Calculated properties

r²SCAN gives Fe₄CoNi₂ (space group R-3m) a formation energy of -0.06 eV per atom.

HSE06+D3 gives AlTeBr (space group Pbca) a formation energy of -0.81 eV per atom.

r²SCAN predicts that InMo₂Se₄ (space group R-3m) has a volume of 22.4 Å³ per atom.

G0W0 from r2SCAN predicts that Pd₃Pt₂In₃ (space group Cmmm) (start: r²SCAN) has a lifetime of electrons at 2 eV by G0W0 of 11.2 fs, an inelastic mean free path of electrons at 2 eV by G0W0 of 11.9 nm, a lifetime of holes at 2 eV by G0W0 of 11.1 fs, an inelastic mean free path of holes at 2 eV by G0W0 of 2.0 nm and an inelastic mean free path of electrons at 5 eV by G0W0 of 2.9 nm.

HSE predicts that GdAgTi₂O₆ (space group Cmc2₁) has a calculated band gap of 3.73 eV.

GGA-PBEsol predicts that the (112) surface of LiCaZn3Al4 (space group P4/mmm) has a work function of 3.76 eV.

anisotropic Eliashberg theory in r2SCAN predicts that TiNb₃Zn (space group I4mm) (spin-orbit: if heavy) has a superconducting temperature by anisotropic Eliashberg theory in r2SCAN, with any correction for spin-orbit coupling of 10.7 K.

r2SCAN+U+rVV10 predicts that V₃BrCl₂F₆ (space group C2/m) has a density of 3.36 g/cm³ and an energy above competing phases of 36 meV/atom.

r²SCAN predicts that BaReOs₃Si₄ (space group Cm) has a magnetic moment of 0.00 μB per atom.

r2SCAN+U gives Cs₂Mo₂O₇ (space group Cc) a volume of 20.4 Å³ per atom. In experiments on Cs2Mo2O7 (P21/c), the volume is 19.39 Å³/atom (293 K, diffraction).

r²SCAN predicts that Ca4YIr (space group I4/m) has a volume of 35.8 Å³ per atom.

HSE gives Ba₄YBi₂TaO₁₂ (space group P2/m) a calculated least direct gap of 2.65 eV.

Boltzmann equation in r2SCAN+rVV10 gives AgP₂ (space group P2₁/c) (temperature: 300) a mean lattice thermal conductivity in r2SCAN with dispersion forces at 300 K of 1.14 W/(m K), a lattice thermal conductivity in its worst direction at 300 K by the Boltzmann equation in r2SCAN of 0.74 W/(m K), a ratio of the best direction's lattice thermal conductivity to the worst's at 300 K by the Boltzmann equation in r2SCAN of 2.07, a mean width of the phonons, as a share of their frequency, at 300 K by the Boltzmann equation in r2SCAN of 2.90 % and a share of the lattice thermal conductivity that is tunnelling between modes at 300 K by the Boltzmann equation in r2SCAN of 16.00 %.

r2SCAN+rVV10 predicts that BiScO₄ (space group P2/c) has a magnetic moment of 0.00 μB per atom.

r²SCAN gives Zr₄C₃O (space group Pm-3m) a magnetic moment of 0.00 μB per atom.

r2SCAN+DMFT at 600 K with a fixed double counting, paramagnetic, with an assumed rate for phonons gives FeNi8 (space group I4/mmm) (double counting: fixed, bands: r2scan, kelvin: 600) a resistivity at 600 K by DMFT of 45 μΩ cm and a Seebeck coefficient at 600 K by DMFT of 22 μV/K.

r²SCAN gives Zr₂CN(1 1 0) surface (space group P4/mmm) a work function of 2.85 eV.

G0W0 from r2SCAN, with spin-orbit coupling where it matters, averaged at 300 K, over all directions gives ScSbSe₃ (space group R3m) a mean hole mass by G0W0 of 0.50 mₑ.

r²SCAN gives Ta₂VB₂(3 0 1) surface (space group P4/mbm) a surface energy of 3.79 J/m².

r²SCAN predicts that layered LiCoO₂ (temperature: 300) has a lattice thermal conductivity in its best direction at 300 K by the Boltzmann equation in r2SCAN of 40.34 W/(m K), a mean lattice thermal conductivity with one isotope of each element at 300 K by the Boltzmann equation in r2SCAN of 30.08 W/(m K), a share of the heat-carrying phonons' scattering that is by four-phonon collisions at 300 K by the Boltzmann equation in r2SCAN of 15.0 %, a free path beyond which half of the heat is carried at 300 K by the Boltzmann equation in r2SCAN of 28.4 nm, a lattice thermal conductivity along a at 300 K by the Boltzmann equation in r2SCAN of 40.34 W/(m K) and a lattice thermal conductivity along b at 300 K by the Boltzmann equation in r2SCAN of 40.34 W/(m K). Measurements on it find a thermal conductivity of 4 W/(m K) (polycrystal, 280 K, steady-state).

r2SCAN, quasi-harmonic to first order gives MnCu₄Sn (space group F-43m) a mean linear thermal expansion at 300 K by r2SCAN of 16.7 10⁻⁶/K, a mean linear thermal expansion from 300 to 1000 K by r2SCAN of 17.2 10⁻⁶/K, a mean Grüneisen parameter at 300 K by r2SCAN of 2.15 and a thermal pressure coefficient at 300 K by r2SCAN of 6.14 MPa/K.

r²SCAN predicts that ordered Zr₀.₂₅Ti₀.₇₅(1 1 1) surface (space group Pmmn) has a work function of 3.60 eV.

r2SCAN+rVV10 predicts that LiIn₃GaP₃TeS (space group P2) has a lattice thermal conductivity in its best direction at 300 K by the Boltzmann equation in r2SCAN of 10.81 W/(m K).

r2SCAN+rVV10 gives ZnIn₂GeN₄(2 1 0) surface (space group Pmn2₁) a surface energy of 1.74 J/m².

HSE predicts that Bi₂GeO₅ (space group Cmc2₁) has a calculated band gap of 3.87 eV. In experiments on Bi2GeO5 (orthorhombic, Cmc21), the optical gap is 3.35 eV (powder, nanostructure, from absorption edge near 370 nm, nanosheet microflowers, UV-vis diffuse reflectance).

vdW-DF3-opt2 gives ThS2 (space group P4/nmm) a density of 7.27 g/cm³ and an energy above competing phases of 103 meV/atom. In the lab, ThS2 (Pnma) shows a density of 7.36 g/cm³ (given as specific gravity).

r²SCAN predicts that Sr₂₁La₆O₂₆ (space group Imm2) has a largest atomic moment of 0.24 μB, a magnetisation of 0.00 T, a size of the spin polarisation at Fermi level of 0.00 % and a lead of parallel spins over the best other order of -86 meV per magnetic atom.

the bands' velocities (r2SCAN, with PBEsol's spin-orbit correction) predicts that HfSi₂ (space group Fddd) (spin-orbit: if heavy) has a plasma energy in r2SCAN, with any correction for spin-orbit coupling of 5.83 eV.

r²SCAN gives Cs₅TlSc₂(BO₃)₄(0 0 1) surface (space group P1) a surface energy of 0.16 J/m².

r²SCAN gives Sr₂SnO₄ (space group P-62m) a shear modulus of 58 GPa and a Young's modulus of 150 GPa.

r²SCAN predicts that TiAl9 (space group Cmmm) has a shear modulus of 61 GPa and a Young's modulus of 152 GPa.

r²SCAN gives Ta2O3N (space group Pn-3m) a spin polarisation of the current, negative for the minority spin of 98 %, a lowest plasma frequency of any direction of 2.64 eV, a highest plasma frequency of any direction of 2.64 eV, a resistivity times mean free path of 17.2 10⁻¹⁶ Ω m², a resistivity times mean free path, along the best axis of 17.2 10⁻¹⁶ Ω m² and a resistivity times mean free path, along the worst axis of 17.2 10⁻¹⁶ Ω m².